PET-MAD-S 1.6 (machine-learned potential) predicts that TaNbO5 in P2/m, monoclinic (+1.5% (001) biaxial strain, out-of-plane dimension fixed) has an energy relative to the unstrained cell of 9.474 meV/atom and a mean in-plane stress, positive in tension of 7.124 GPa.
GGA-PBEsol gives Li2Cu2SeTe in P4mm, tetragonal a formation energy of -0.59 eV per atom.
PET-OMAD-S (machine-learned potential) predicts that IrRhAg6 in P-6m2 has a formation energy of 0.34 eV per atom.
GGA-PBEsol predicts that AuZn3 in P-6m2, hexagonal has a computed band gap of 0.00 eV. In experiments on AuZn3 (primitive cubic, Pm-3n), the band gap is 0 eV (a metal, no gap).
LDA predicts that trigonal Te in P3121 (+1.5% biaxial strain in the (0001) plane) has a lowest optical phonon at the zone centre (negative if imaginary) of 80.90 cm⁻¹.
LDA gives MgZnW2O8 in P2, monoclinic a hole mass (harmonic mean over directions) of 2.333 m_e.
MACE-MPA-0 (machine-learned potential) gives SiZr3O8 in P-4m2, tetragonal a volume of 11.3 Å³ per atom.
GGA-PBE gives Zr2SnGeO8 in I-42m a lattice constant a of 5.047 Å, a lattice constant c of 10.60 Å, a density of 6.170 g/cm³ and a mean distance to the nearest neighbour of 1.964 Å.
GGA-PBE predicts that InScAl2N4 in Pm, monoclinic has a mean electron effective mass of 0.25 electron masses.
SevenNet-0 (machine-learned potential) predicts that MgCd3Zn2O6 in P3m1, trigonal (remark: without LO-TO splitting) has a highest zone-center phonon frequency of 548 cm⁻¹.
PBE+U gives PbFe2ZrO6 in R3, rhombohedral a net magnetic moment of 0.00 μB per atom.
PET-OMAD-S (machine-learned potential) gives WMo in Cmmm, orthorhombic (biaxially strained by -1.5% in the (010) plane) a lowest optical phonon at the zone centre (negative if imaginary) of 166.1 cm⁻¹.
PET-OMAD-S (machine-learned potential) gives SrPbTi2O6 in Fm-3m, cubic (uniaxial strain ∥ [111]: -0.75%) a volume of 11.9 Å³ per atom.
GGA-PBE predicts that Ba3SnTi2O9 in P4/mmm, tetragonal (uniaxial strain ∥ [001]: +0.8%) has a hole mass (harmonic mean over directions) of 1.276 m_e, an energy relative to the unstrained cell of 0.532 meV/atom and a uniaxial stress, positive in tension of 1.692 GPa.
r²SCAN gives HfZrSSe3 in P3m1 (remark: doubtful: it includes the strain energy of another functional's geometry) a formation energy of -1.61 eV per atom.
LDA gives wurtzite AlSb in P63mc, hexagonal (+4.5% [1-100]/[0001] shear strain) a computed smallest direct gap of 0.936 eV. As measured, unstrained AlSb (F-43m) has a smallest direct gap of 2.15 eV.
HSEsol predicts that Ge3Si in P63mc, hexagonal (biaxially strained by -0.8% in the (0001) plane) has a computed smallest direct gap of 0.960 eV.
LDA predicts that LaCrGe3 in P63/mmc (-3% biaxial strain in the (10-10) plane) has a density of states within about 0.2 eV of the Fermi level of 0.551 states/eV per atom, a spin polarisation near the Fermi level of 16.97 % and a largest spin moment on one atom of 0.993 μB. In the lab, unstrained LaCrGe3 (hexagonal perovskite, P63/mmc) shows an ordered moment of 1.4 μB (for Cr, 5 K, neutron powder diffraction).
PBEsol0 predicts that SbPbAsO6 in P312 has a computed smallest direct gap of 4.302 eV.
AM05 predicts that BaPb in Cmcm, orthorhombic has a volume of 40.5 Å³ per atom.
GGA-PBEsol predicts that MnFeNi2 in Pmmm, orthorhombic (remark: doubtful: it includes the strain energy of another functional's geometry) has a formation energy of 0.06 eV per atom.
LAK gives SnZn3S4 in P4/mmm (remark: doubtful: it includes the strain energy of another functional's geometry) a formation energy of -0.54 eV per atom.
HSE06@PBE gives an isolated sheet of WMo3S8 a computed smallest direct gap of 2.216 eV.
GGA-PBE gives TaNbN2 in P-6m2 (remark: without LO-TO splitting) a highest zone-center phonon frequency of 595 cm⁻¹.
HSE06@PBE gives Al2BiPO8 in P222 a computed smallest direct gap of 3.328 eV.
GGA-PBE predicts that MnS in R-3m, rhombohedral (-2.25% (0001) biaxial strain, out-of-plane dimension fixed) has a highest zone-centre vibration of the computed cell of 298.2 cm⁻¹, a largest spin moment on one atom of 4.079 μB, an energy relative to the unstrained cell of 10.64 meV/atom and a mean in-plane stress, positive in tension of -4.436 GPa. When unstrained MnS (α, Fm-3m) is measured, the ordered moment is 5 μB (for Mn, 4.2 K).
GGA-PBEsol predicts that Eu2STe in P4/mmm (-1% uniaxial strain along [001]) (remark: doubtful) has a density of states within about 0.2 eV of the Fermi level of 0.069 states/eV per atom and a spin polarisation near the Fermi level of 97.50 %.
PET-MAD-S 1.6 (machine-learned potential) predicts that GeSi2 in P-3m1 (-3.6% biaxial strain in the (0001) plane, other dimensions held) has an energy relative to the unstrained cell of 38.21 meV/atom and a mean in-plane stress, positive in tension of -8.821 GPa.
PET-OMat-S (machine-learned potential) predicts that Ga3AlO6 in Cm, monoclinic (+3% (001) biaxial strain, out-of-plane dimension fixed) has an energy relative to the unstrained cell of 21.94 meV/atom and a mean in-plane stress, positive in tension of 10.46 GPa.
PET-OMat-S (machine-learned potential) predicts that TiCoGe in P-62m, hexagonal (biaxially strained by +1.2% in the (11-20) plane) has an energy relative to the unstrained cell of 3.175 meV/atom and a mean in-plane stress, positive in tension of 2.994 GPa.
GGA-PBE predicts that Li2TiMoO6 in R3, rhombohedral (biaxially strained by +1.5% in the (11-20) plane) has a lattice constant c of 13.97 Å, a density of 3.978 g/cm³, a mean distance to the nearest neighbour of 1.865 Å, a shortest distance from Mo to its first shell of neighbours of 1.795 Å, a longest distance from Mo to its first shell of neighbours of 1.809 Å and a strain normal to the (11-20) plane of -0.859 %.
WC gives Nd2Li3Ag in R-3m, rhombohedral a density of states within about 0.2 eV of the Fermi level of 4.719 states/eV per atom, a spin polarisation near the Fermi level of 85.24 % and a largest spin moment on one atom of 3.685 μB.